DFT results

Task: estimate the revPBE result for corundum-type Mg4Ta2O9 [P-3c1].
Answer: atomic volume 11 Å³/atom
Measurements on Mg4Ta2O9 (P-3c1) find a volume of 10.82 Å³/atom (diffraction).

Task: estimate the PBE0 result for IrAs3 [Im-3].
Answer: atomic volume 19 Å³/atom
When it is measured, the volume is 18.97 Å³/atom (diffraction).

Task: estimate the hybrid DFT (HSE06) result for wurtzite beryllium oxide [No. 186].
Answer: aggregate shear modulus 167 GPa, polycrystalline Young's modulus E 402 GPa, polycrystalline Poisson's ratio ν 0.206, elastic constant C11 464 GPa, elastic constant C12 128 GPa and elastic constant C13 91.4 GPa
Experiment gives BeO (P63mc) a shear modulus of 145 GPa (ceramic, sample density 2.84 g/cm3, not fully dense), a Young's modulus of 310 GPa (wurtzite, ceramic, 298 K), a Poisson's ratio of 0.26 (ceramic, 99.5% BeO), a C11 of 470 GPa (bromellite), a C12 of 126.5 GPa (single crystal, 300 K) and a C13 of 88.48 GPa (single crystal).

Task: estimate the DFT-PBE result for pseudowollastonite-type strontium metasilicate.
Answer: atomic volume 15 Å³/atom
Measurements on it find a volume of 14.92 Å³/atom (293 K, diffraction).

Task: estimate the RPBE result for Nd3Te4 [No. 220] (remark: 4f moments left out).
Answer: total magnetic moment per atom 0.0 μB per atom

Q: What does HISS give for hexagonal lanthanum bromide (using the r2SCAN-rVV10 relaxed structure)?
A: The theoretical minimum direct energy gap is 5.10 eV.
Experiment gives LaBr3 (P63/m) a band gap of 5.9 eV.

Q: What does r2SCAN0 give for hcp holmium (remark: 4f moments left out)?
A: The Ho spin moment is 0.43 μ_B.
In the lab, it shows an ordered moment of 9.7 μB (for Ho, approximate, conical structure, neutron diffraction).

Task: estimate the LAK result for spinel tin nitride [No. 227].
Answer: aggregate shear modulus 109 GPa, polycrystalline Young's modulus E 272 GPa, polycrystalline Poisson's ratio ν 0.244, elastic constant C11 278 GPa, elastic constant C12 127 GPa and elastic constant C13 127 GPa
In the lab, it shows a shear modulus of 64 GPa (γ, spinel, nanoindentation).

Task: estimate the r2SCAN0 result for Rh3Ti [No. 221].
Answer: Debye temperature θD 543 K
In the lab, it shows a Debye temperature of 526 K (calorimetric).

Task: estimate the BLYP result for TlHgCl3 [Pnma] (remark: it relaxed far from the starting structure).
Answer: formation enthalpy -0.8 eV per atom

Q: What does r2SCAN with independent particles and HSE06's gap, where absorption reaches 1 per μm give for Pb3BiV3O12 [Cc] (on the r2SCAN structure) (remark: by direct transitions alone, 0.12 eV above the indirect gap)?
A: The theoretical optical band gap energy is 3.83 eV.

Task: estimate the AM05 result for kagome-staircase nickel orthovanadate.
Answer: compression modulus 144 GPa
In experiments on it, the bulk modulus is 139 GPa (orthorhombic, kagome staircase, 298 K, third-order Birch-Murnaghan fit, hydrostatic data to 7.6 GPa, high-pressure powder XRD).

Q: What does OFR2 give for D022 tantalum trialuminide?
A: The atomic volume is 16 Å³/atom.
In experiments on TaAl3 (I4/mmm), the volume is 15.75 Å³/atom (293 K, diffraction).

Q: What does revPBE give for C14 Os2Y?
A: The lattice constant a is 5.335 Å and the unit cell dimension c is 8.911 Å.
As measured, it has a = 5.307, c = 8.786 Å (MgZn2 type (C14)).

Task: estimate the vdW-DF-cx result for 2H-MoSe2 [P63/mmc].
Answer: formation enthalpy -0.7 eV per atom
As measured, MoSe2 (P63/mmc) has a formation enthalpy of -234.4 kJ/mol (298 K, fluorine combustion calorimetry).

Task: estimate the rVV10 result for Re2P [No. 62].
Answer: atomic volume 14 Å³/atom
In experiments on it, the volume is 13.62 Å³/atom (diffraction).

Q: What does rev-vdW-DF2 give for zircon-type terbium phosphate?
A: The aggregate shear modulus is 61.8 GPa, the polycrystalline Young's modulus E is 163 GPa, the polycrystalline Poisson's ratio ν is 0.317, the elastic constant C11 is 279 GPa, the elastic constant C12 is 29.7 GPa and the elastic constant C13 is 96.8 GPa.

Q: What does DFT-PBEsol give for kesterite-type CZTS?
A: The lattice constant a is 5.374 Å and the unit cell dimension c is 10.753 Å.
As measured, it has a = 5.427 Å (tetragonal).

Q: What does MACE-MPA-0 (a learned potential that was trained on PBE), at its own relaxed structure and not DFT's give for chiolite Al3Na5F14?
A: The atomic volume is 12 Å³/atom.
Measurements on it find a volume of 11.63 Å³/atom (diffraction).

Task: estimate the B3LYP result for cubic aluminum antimonide (remark: of the electrons alone, at long wavelengths).
Answer: refractive index 3.16 and birefringence Δn 0.000
In the lab, it shows a refractive index of 3.4 (approximate).

Task: estimate the DFT-PBEsol result for calcite-type nickel carbonate.
Answer: atomic volume 9 Å³/atom
In the lab, it shows a volume of 9.05 Å³/atom (diffraction).

Task: estimate the optB86b-vdW result for Cd4As2I3 [No. 205].
Answer: lattice constant a 13.068 Å
In the lab, it shows a = 12.993 Å (single crystal, X-ray diffraction).

Task: estimate the optB88-vdW result for hexagonal diiron phosphide.
Answer: elastic constant C33 297 GPa, elastic constant C44 97.4 GPa and elastic constant C66 91.1 GPa

Q: What does DFT-PBEsol give for Bi4Pb7Se13 [No. 12]?
A: The lattice constant a is 14.016 Å and the unit cell dimension c is 23.461 Å.
Experiment gives it a = 13.991, b = 4.262, c = 23.432 Å (300 K, on the paper's own axes).